Computed values

CsBSe$_3$ in P2$_1$/c by HSE06@PBE => calculated band gap 2.6 eV
Nb$_4$As$_3$P in Cm, Se$_{P}$ defect, on 1 of 6 sublattice sites by r2SCAN+D3(BJ)-ATM => near-Fermi-level density of states (DOS, window half-width ≈ 0.4 eV) 0.267 states/eV per atom
Mg$_3$ICl$_5$ in P31m by PET-OMAD-S+D3(BJ) (machine-learned potential) => Hill-averaged shear modulus G$_H$ 12.49 GPa, E$_{Hill}$ 31.52 GPa, highest Gamma-point phonon wavenumber of the calculated cell 338.5 1/cm, ΔH$_{mix}$ relative to MgI$_2$ (P$\bar{3}$m1) and MgCl$_2$ (P$\bar{3}$m1) 19.66 meV/atom, ν$_{VRH}$ 0.262
tin silicide (SnSi$_2$) in Imm2, (010) facet, H-terminated 18.6 Å slab by WC => VBM depth below vacuum 4.4 eV
cadmium selenide (CdSe) in P4/nmm by r2SCAN+D4 => volume per atom 25 Å3/atom; vs lab value: CdSe (P63mc): volume = 28.05 Å³/atom (diffraction)
Zr$_6$CN$_3$ in R3, Vac$_{N}^{×}$ defect (site 1 of 3), 30-atom supercell, elemental reference states by DFT (PBE) => energy of formation 3.5 eV
B20 RuGe in P213, neutral Ge vacancy, 32-atom cell by DFT (PBE) => average nearest-neighbor outward relaxation at the defect site -0.054 Å, maximum host-atom displacement Δr$_{max}$ 0.138 Å
Pt-Ni-Al compound PtNiAl$_3$ in Cm, Si$_{Al}$ defect (next to 6 Al, 2 Ni and 3 Pt), -0.5% biaxial strain in the (11$\bar{2}$0) plane, 1/18 doping by DFT (PBEsol) => a-axis lattice constant 7.081 Å, lattice constant b 4.113 Å, c lattice constant 5.015 Å, average nearest-neighbor distance at the 11-coordinate dopant site 2.736 Å, volume change per atom -0.209 %
Se2S in C2 by rev-vdW-DF2 (remark: doubtful) => hole eff. mass (directional harmonic avg.) 0.391 m_0
SnGe$_2$STe$_2$ in Cm by PET-OMat-S (machine-learned potential) => formation enthalpy -0.2 eV atom⁻¹
PbGe in F-43m, (110) surface, 4.6 Å film by DFT (PBE) => calculated band gap 0.3 eV
platinum silicide (Pt$_2$Si) in I4/mmm, (101) facet, 9.8 Å thick by DFT-LDA (remark: doubtful: it includes the strain energy of another functional's geometry) => surface energy 1.6 J/m2
copper aluminum gallium oxide (Cu$_2$AlGaO$_4$) in P$\bar{3}$m1, Na$_{Cu}$ defect, on 1 of 8 sublattice sites by PBE+D3 (remark: doubtful: it includes the strain energy of another functional's geometry) => substitution energy -1.4 eV
Mg$_3$STe$_2$ in C2/m by DFT (PBEsol) (remark: doubtful) => electron effective mass 0.25 m_0
CuTe2Br in P21/c, (010) surface, 7.2 Å film by DFT (PBE) => surface energy 0.2 J/m2
indium aluminum nitride (InAl$_2$N$_3$) in P2$_1$, Cd$_{In}$ defect, on 1 of 4 sublattice sites by DFT (PBE) (remark: doubtful) => total magnetization of the cell 0.872 μB, largest on-site spin moment 0.217 μB
rhombohedral Sb in R-3m, Ge substituting for Sb, 1 in 32 by r2SCAN meta-GGA => a-axis lattice constant 4.309 Å, c lattice constant 11.64 Å, average nearest-neighbor distance at the 6-coordinate dopant site 3.070 Å, volume change per atom -1.398 %
Mg$_2$LaTe$_3$F in P$\bar{6}$m2, Vac$_{La}^{×}$ defect, biaxial ε$_∥$ = +1.6%, (0001) plane in the ordered lattice's basis, cell size 28 atoms by DFT (PBEsol) => average nearest-neighbor outward relaxation at the defect site 0.339 Å, maximum host-atom displacement Δr$_{max}$ 0.339 Å
LiSbSe2 in P21/m by PET-OMat-S (machine-learned potential) (remark: doubtful) => elastic Debye temperature θ$_D$ 211.2 K
CuZnAl4 in I422 by PET-MAD-S 1.6 (machine-learned potential) (remark: without LO-TO splitting) => highest Γ-point phonon frequency 330 1/cm
barium strontium ruthenium oxide (BaSrRu$_2$O$_6$) in Amm2, Cl$_{O}$ defect (site 2 of 4), on 1 of 18 sublattice sites by r2SCAN meta-GGA (remark: doubtful) => total magnetization of the cell 8.977 μB
Mg-Al compound Mg$_5$Al$_3$ in Amm2 by MEAM (force field) => transverse sound velocity v$_t$ of the polycrystalline aggregate 3.171 km/s, elastic Debye temperature θ$_D$ 384.6 K
HfSiO$_4$ in P2$_1$/c, (001) facet, 10.0 Å thick by rSCAN (remark: doubtful: it includes the strain energy of another functional's geometry) => surface energy 1.2 J/m2
cadmium zinc sulfide (CdZnS$_2$) in P3m1, Mn$_{Zn}$ defect (site 1 of 2), on 1 of 8 sublattice sites by DFT (PBEsol) => total magnetization of the cell 4.998 μB, largest on-site spin moment 4.194 μB
titanium vanadium nitride (Ti$_4$VN$_5$) in Immm by PET-MAD-S 1.6 (machine-learned potential) => B$_0$ 265 GPa
Ge$_3$Si in P3m1, (11$\bar{2}$0) facet, H-terminated 5.9 Å slab by DFT (PBE) => VBM depth below vacuum 5.1 eV
AlBP$_2$ in C2/m, (100) facet, 17.6 Å thick by DFT-LDA (remark: doubtful: it includes the strain energy of another functional's geometry) => surface energy 0.9 J/m2
Li-In-Ga compound Li$_3$InGa in R3m, (11$\bar{2}$0) facet, 4.5 Å thick by DFT (PBE) => WF 3.1 eV
Ge$_2$SiN$_4$ in Cc, Ge$_{i}^{×}$ defect, 28-atom supercell by DFT (PBE) => calculated max. energy gap near E$_F$ 0.628 eV, calculated E$_{LUMO}$ − E$_{HOMO}$ 0.628 eV
Ti$_3$Co$_3$SiGe$_2$ in P$\bar{6}$ by r2SCAN+rVV10 => near-Fermi-level density of states (DOS, window half-width ≈ 0.4 eV) 0.616 states/eV per atom, spin polarisation in the vicinity of the Fermi level 3.42 %, largest on-site spin moment 0.676 μB
vanadium tantalum oxide (VTaO$_4$) in Pmma by r2SCAN meta-GGA => near-Fermi-level density of states (DOS, window half-width ≈ 0.4 eV) 0.159 states/eV per atom, spin polarisation in the vicinity of the Fermi level 94.03 %, largest on-site spin moment 1.727 μB
Al-Cu compound AlCu in P$\bar{6}$m2 by EAM (force field) => volume per atom 13 Å3/atom; vs lab value: AlCu (C2/m): volume = 14.03 Å³/atom (diffraction)